Computed values

DFT (LDA) predicts that Ca4Zn4S5Se3 in P3m1 has a hole effective mass m$_{h}$* harmonically averaged over directions of 0.488 m_0.
DFT-PBEsol predicts that rhombohedral Zn$_{2}$HfTiO$_{6}$ in R3, #146 (remark: without LO-TO splitting) has a highest phonon wavenumber at q = 0 (without LO–TO splitting) of 751 cm⁻¹.
mBEEF gives hexagonal Y$_{2}$O$_{3}$ in P$\bar{3}$m1, #164 (ε$_{biax}$ = +1.6% in the (0001) plane) an elastic strain energy of 6.088 meV atom⁻¹ and an average in-plane normal stress (+ tensile, − compressive) of 4.461 GPa.
WC predicts that cubic SrLaAuGa in F$\bar{4}$3m, #216 (keeping the CaLaAuGa lattice) has a mean density of states in a window of roughly ±0.2 eV centred on E$_{F}$ of 0.685 states/eV per atom and a mean Fermi velocity ⟨v$_{F}$⟩ of 4.752 10⁵ m/s.
vdW-DF2 predicts that orthorhombic MgScCo$_{2}$Ni$_{2}$ in Imm2, #44 (remark: doubtful: it includes the strain energy of another functional's geometry) has a formation energy per atom of -0.32 eV per atom.
MACE-MPA-0 (machine-learned potential) gives tetragonal CaPtSi in P4/nmm, #129 a C$_{44}$ of 38.22 GPa, a VRH Poisson's ratio of 0.339, a longitudinal wave velocity of the polycrystalline aggregate of 3.913 km/s, a v$_{t}$ (polycrystal) of 1.931 km/s and an elastic-constant Debye temperature T$_{D}$ of 235.1 K.
DFT-r2SCAN predicts that CaSn3O4 in P-62c has a conduction-band effective mass of 0.58 m_0.
r²SCAN+rVV10 gives orthorhombic CrAlS$_{3}$ in Cmc2$_{1}$, #36 an a-axis lattice constant of 3.596 Å, a cell parameter along the b axis of 18.40 Å, a unit-cell edge length c of 5.832 Å, a theoretical density of 3.014 g cm⁻³, an average nearest-neighbor distance of 2.267 Å and an average distance between Al and its 4 nearest neighbours of 2.246 Å.
DFT-r2SCAN predicts that tetragonal LaScO$_{2}$Te in I4mm, #107 has a hole effective mass m$_{h}$* harmonically averaged over directions of 0.515 m_0.
DFT (LDA) gives tetragonal Ti$_{2}$Rh in I4/mmm, #139 (ε$_{biax}$ = +0.5% in the (100) plane) a mean density of states in a window of roughly ±0.2 eV centred on E$_{F}$ of 0.517 states/eV per atom and a mean Fermi velocity ⟨v$_{F}$⟩ of 3.852 10⁵ m/s.
DFT-HSE06 predicts that BaAgAuF6 in C2 (+4.5% shear strain between [001] and [010]) (remark: doubtful: the k-points may have missed a band edge, or a crossing of bands) has a theoretical bandgap energy of 2.67 eV.
PET-OMat-S (machine-learned potential) predicts that KAg3ZrSe4 in P-43m (+0.8% uniaxial strain along [110]) has a volume per atom of 31.0 Å³/atom.
DFT-HSE06 gives tetragonal HfNi$_{3}$Zn$_{4}$ in I4/mmm, #139 a theoretical bandgap energy of 0.00 eV.
MS1 predicts that cubic Sr$_{2}$RuAlO$_{6}$ in Fm$\bar{3}$m, #225 (ε$_{biax}$ = +1.5% in the (001) plane) (remark: not the ground state) has a magnetic moment of 0.30 μB/atom.
SevenNet-l3i5 (machine-learned potential) gives rhombohedral Cd$_{5}$SSe$_{3}$Te in R3m, #160 a formation energy per atom of -0.59 eV per atom.
DFT-r2SCAN predicts that monoclinic La$_{2}$HfZrO$_{7}$ in Cm, #8 has a static relative permittivity of 11.5.
DFT-r2SCAN predicts that Al5N2P2As in R3m (-3% uniaxial strain along [1-100]) has a lowest zone-centre optic mode frequency (negative when imaginary) of 58.67 cm⁻¹.
MACE-MPA-0 (machine-learned potential) gives orthorhombic Hf$_{2}$CrN$_{3}$ in Immm, #71 a volume per atom of 10.8 Å³/atom.
DFT-PBEsol gives L12 Ni$_{3}$Pd in Pm$\bar{3}$m, #221 (remark: without LO-TO splitting) a highest phonon wavenumber at q = 0 (without LO–TO splitting) of 275 cm⁻¹.
In the lab, unstrained CuAlSe2 (I-42d) shows a band gap of 2.67 eV (295 K). GW (G0W0@HSE06) predicts that CuAu-ordered CuAlSe$_{2}$ (uniaxial strain ε = +0.8% along [110]) has a theoretical minimum direct energy gap of 2.330 eV.
r²SCAN+D3(BJ) gives monoclinic Ba$_{2}$BiNbO$_{6}$ in C2/m, #12 (remark: without LO-TO splitting) a highest phonon wavenumber at q = 0 (without LO–TO splitting) of 759 cm⁻¹.
DFT-PBEsol gives hexagonal Mn$_{5}$Rh in P$\bar{6}$2m, #189 a lowest zone-centre optic mode frequency (negative when imaginary) of 178.7 cm⁻¹.
TM gives tetragonal BeCdGe$_{2}$P$_{4}$ in I$\bar{4}$, #82 a theoretical bandgap energy of 1.09 eV.
PET-OMat-S (machine-learned potential) predicts that cubic Pb$_{2}$AlNbO$_{6}$ in Fm$\bar{3}$m, #225 has a volume per atom of 12.5 Å³/atom.
GFN1-xTB (tight binding) predicts that orthorhombic ZrSi$_{3}$C$_{4}$ in Amm2, #38 has an incompressibility of 173 GPa.
r²SCAN+rVV10 gives rhombohedral AlFBrI in R3m, #160 (remark: doubtful) a hole effective mass m$_{h}$* harmonically averaged over directions of 0.492 m_0.
HSE06+D3 predicts that trigonal ZnAt$_{2}$ in P$\bar{3}$m1, #164 has a volume per atom of 35.4 Å³/atom.
PBE0 gives tetragonal SrC2 in I4/mmm (+1% biaxial strain in the (100) plane, other dimensions held) a theoretical minimum direct energy gap of 4.527 eV.
DFT-HSE06 gives ScGe2 in Cmcm (+2% biaxial strain in the (001) plane) a volume per atom of 18.8 Å³/atom.
When Zr2Co (I4/mcm) is measured, the formation enthalpy is -79.3 kJ/mol, or -0.274 eV per atom (by direct synthesis calorimetry). r²SCAN+rVV10 predicts that Zr2Co in I4/mcm has a formation energy per atom of -0.18 eV per atom.
r²SCANh predicts that rhombohedral GaAl$_{6}$P$_{4}$As$_{3}$ in R3m, #160 has a theoretical bandgap energy of 2.16 eV.
Experimentally, unstrained ZnO (P63mc) has a thermal conductivity of 0.6 W/(cm K) and a thermal conductivity of 54 W/(m K) (single crystal, along c, 300 K). Experimentally, unstrained ZnO (wurtzite, P63mc) has a thermal conductivity of 60 W/(m K) (in the basal plane). PET-OMat-S (machine-learned potential) gives zincite (ZnO) (uniaxial strain ε = -1% along [11$\bar{2}$0]) a direction-averaged lattice contribution to the thermal conductivity at 300 K of 45.30 W/m·K, a basal-plane (⊥ c) lattice thermal conductivity at T = 300 K of 42.40 W/m·K, a κ$_{ph}$ ∥ c at 300 K of 51.11 W/m·K and an isotopically pure lattice thermal conductivity κ$_{pure}$ at 300 K, averaged over x, y and z of 49.57 W/m·K.